Simulation summary

compound, symmetry, case, method, calculated band gap [eV], observed
B2 N1 P1, R3m, -2.4% biaxial strain in the (0001) plane, GFN1-xTB (tight binding), 1.73, -
1T-hafnium diselenide, P-3m1, -, GW (G0W0 from LDA), 0.80, band gap = 1.1 eV
magnesium germanium nitride, P3m1, at 6 GPa, GW (G0W0 from PBE), 1.64, "MgGeN2 (Pna21): band gap = 4.28 eV (film, optical transmittance)"
SnGeSi14, P-42m, -, DFT-PBEsol, 0.20, -
Cd3 S2 Te1, P3m1, "-3% biaxial strain in the (0001) plane, other dimensions held", DFT-PBE, 0.00, -
strontium barium zirconium oxide SrBaZr2O6, Pmm2, -, HSE06@PBE, 5.13, -
ordered Hf0.5Zr0.5O2, Pmmn, -, HSE06@PBE, 6.22, -
intermetallic TlGaBi2, P4/mmm, -, SCAN, 0.00, -